Simulation summary

DFT-r2SCAN gives the (-121) surface of La8Ag7CuO16 in P-1 a surface energy γ of 0.57 J/m2. DFT-r2SCAN gives Sr23MgZr4O32 in Cm (no spin) a density ρ of 4.68 g/cc and an E_coh of 5.75 eV/atom. DFT-HSE06 gives CuNb3O8 in P21/c a calculated smallest direct gap of 1.86 eV and a calculated band gap with SOC of 1.76 eV. In the lab, it shows a smallest direct gap of 1.45 eV (powder, optical absorption edge) and a band gap of 1.3 eV (300 K). DFT-r2SCAN gives the (211) surface of Nb4NiSi in P4/mcc (no spin) a work function φ of 4.24 eV. DFT-r2SCAN gives Cr3N2 in R-3c a density ρ of 6.21 g/cc, a formation energy with respect to competing phases of 233 meV/atom, an E_coh of 4.46 eV/atom and a density of states at the Fermi level of 0.36 per eV per atom. DFT-r2SCAN predicts that GeNb2O6 in Pnma has a ΔEf of -2.46 eV/atom. a search for surface states (r2SCAN) predicts that LiNbO3-type zinc tin trioxide has a calculated extension of empty surface states into the gap from the conduction band edge of 0.00 eV, a calculated extent of occupied surface states into the band gap of 0.57 eV and a calculated combined extension of occupied and unoccupied surface states into the gap of 0.57 eV. DFT-r2SCAN gives Y16Si12S in P1 (no spin) a density ρ of 4.28 g/cc, an E_coh of 5.14 eV/atom and a density of states at the Fermi level of 0.519 per eV per atom. the study of doping limits (r2SCAN, against HSE06's band edges) predicts that Hg2ZnTe3 in Cc has an n-type doping limit below the CBM of -0.37 eV and a p-type Fermi-level pinning energy above the valence-band maximum of -0.32 eV. the study of a defect (r2SCAN, against HSE06's band edges, with one trapped carrier's self-interaction removed) gives interstitial Ru in Al5C3N in P63/mmc a defect formation energy at mid-gap under the most favorable growth conditions of 4.57 eV and a ruthenium interstitial defect formation energy relative to the pure element, with the Fermi level at midgap of 3.04 eV. DFT-r2SCAN predicts that MgPtO3 in R3c has a density ρ of 8.46 g/cc, a formation energy with respect to competing phases of 21 meV/atom and an E_coh of 4.76 eV/atom. r2SCAN+rVV10 predicts that AlSb2Te2Br4 in P-1 has a compression modulus of 14 GPa. DFT-r2SCAN predicts that the (111) surface of L12 CrPd3 in Pm-3m has a work function φ of 4.85 eV. DFT-r2SCAN gives the (103) surface of Ca3YPt4 in I4/mmm a surface energy γ of 1.02 J/m2. DFT-r2SCAN gives a (001)-oriented surface of Ca2ZnGa3 in Cm a r²SCAN adsorption energy E_ads of molecularly adsorbed N2 of -0.28 eV. r2SCAN+rVV10 predicts that a (113)-oriented surface of Al2SbAs in P-4m2 has a surface energy γ of 0.91 J/m2. DFT-r2SCAN predicts that BaPt(AsO4)2 in C2/m has a ΔEf of -1.57 eV/atom. DFT-r2SCAN predicts that perovskite SrRhO3 in Pnma has a density ρ of 6.53 g/cc, a formation energy with respect to competing phases of 20 meV/atom, an E_coh of 4.97 eV/atom and a density of states at the Fermi level of 0.41 per eV per atom. DFT-HSE06 predicts that alpha-strontium metasilicate in C2/c has a min[E_CB2(k) − E_CB1(k)] for k near the CBM (HSE06, up to 5 eV) of 1.41 eV. DFT-r2SCAN predicts that the (110) surface of Ni5Si2 in Cccm has a r²SCAN adsorption energy E_ads of molecularly adsorbed H2O of -0.68 eV. r2SCAN+U predicts that ferrous orthosilicate olivine has a modulus of rigidity (G) of 46 GPa and a Young's modulus (Y) of 124 GPa. Measurements on Fe2SiO4 (Pnma) find a shear modulus of 50 GPa (fayalite) and a Young's modulus of 141 GPa (296 K, from the bulk modulus and Poisson's ratio measured by Chung). r2SCAN+rVV10 gives monoclinic aluminium niobate a magnetization M of 0.00 μB/atom. DFT-r2SCAN gives the (131) surface of MgZr2In3 in Cmmm a surface energy γ of 1.15 J/m2. r2SCAN+rVV10 predicts that Cd5In2Se8 in I-4m2 has a compression modulus of 42 GPa. MS2 gives CrHf7O16 in P1 a density ρ of 9.69 g/cc. r2SCAN+rVV10, against HSE06's band edges predicts that substitutional copper on the magnesium site in Mg2Cd3TeS4 in I-4m2 has an acceptor level position above Ev of 0.98 eV and a trap depth of the deepest defect level, relative to the nearest band edge of 0.79 eV. r2SCAN+rVV10 gives the (1-10) surface of Au3Ga(NO2)4(NO3)16 in P-1 a surface energy γ of 0.27 J/m2. DFT-r2SCAN predicts that the (130) surface of CsCuZrSe3 in Cmcm has a surface energy γ of 0.32 J/m2. DFT-r2SCAN predicts that holmium orthoarsenate in I41/amd has a compression modulus of 148 GPa. learned potential, on a structure that it relaxed and DFT didn't gives a (101)-oriented surface of iron monoaluminide in P4/mmm (slab: large) a H adsorption energy from a machine-learned potential (geometry optimized with that potential, not DFT) of -0.19 eV, an E_ads of CH3 (MLIP energy and geometry, no DFT relaxation) of 0.83 eV and a machine-learning force field (MLFF) ΔE_ads(H) − ΔE_ads(CH3) after MLFF relaxation with no DFT refinement of -1.02 eV. RPBE predicts that a (11-20)-oriented surface of NiCd2In in P63/mmc (remark: relaxed again to a volume 10% larger than its try's) has a RPBE Ead(CO) of -1.10 eV, a RPBE Ead(COOH) of -0.35 eV and a difference in adsorption energies ΔΔE_ads(CO − COOH) at the RPBE level of -0.75 eV. DFT-r2SCAN predicts that lithium hexaboride in Pm-3m has a compression modulus of 139 GPa.